According to PBE0@PBE, a two-dimensional crystal of GeBiSbTe4 (remark: doubtful: the step to a band edge, which was taken from another method's bands, may not hold here) has a calculated largest energy gap near the Fermi level of 1.337 eV and a calculated E_LUMO − E_HOMO of 1.337 eV.

According to LDA, ordered PtGe0.5Si0.5 in Pmma, no. 51 has a density of states within about 0.2 eV of the Fermi energy of 0.181 states/eV per atom.

At the HSE06@PBE level, a two-dimensional crystal of WSSe in P-3m1, no. 164 (2 layers) shows a valence band maximum below the vacuum level of 4.75 eV.

At the PBE level, a neutral Ga vacancy defect (VGa) (site 3 of 4) in InGa4AlP6 in P1, no. 1 (24-atom cell, from the pure elements) (remark: doubtful: it includes the strain energy of another functional's geometry) shows a formation enthalpy of 4.00 eV.

At the r2SCAN level, a neutral Sn vacancy in Ba3ZrSn2O9 in P-3m1 (45-atom cell, from the pure elements) shows a formation enthalpy of 12.10 eV.

According to WC, the (110) surface of RuCoSi2 in P4/mmm (4.1 Å film) has a density of states within about 0.2 eV of the Fermi energy of 0.761 states/eV per atom.

At the MACE-MPA-0 (machine-learned potential) level, a neutral O vacancy defect (VO) (site 2 of 4) in ordered Hf0.25Zr0.75O2 in P-4m2, no. 115 (48-atom cell, from the pure elements) shows a formation enthalpy of 4.82 eV.

According to PBEsol, a two-dimensional crystal of ordered In0.5Ga0.5S in R3m, no. 160 (3 layers) has a hole conductivity effective mass (directional harmonic mean) of 3.659 m_e.

At the PBEsol level, a (100)-oriented surface of Zn3S2Se in Imm2, no. 44 (5.8 Å film) shows a CBM depth below vacuum of 3.72 eV.

According to r2SCAN+rVV10, a sheet of graphite (C) in P63/mmc (1 layer) (remark: doubtful) has an E_vac − E_F of 4.28 eV. Measurements on C (P63/mmc) find a work function of 4.8 eV (film, 7 layers, Kelvin probe force microscopy in ultra-high vacuum).

According to PBEsol, a (11-20)-oriented surface of Cs4RhCuC4 in P-3m1, no. 164 (5.6 Å film) has a valence band maximum below the vacuum level of 1.39 eV.

At the PBE level, a slab model of the (010) surface of tantalum(V) oxide (Ta2O5) (about 13 Å thick, with Se for the outermost O) shows a ⟨d_NN⟩ of 2.123 Å, a z_max − z_min of the atomic positions of 13.83 Å and a substituent–host nearest-neighbor distance in the film of 2.579 Å.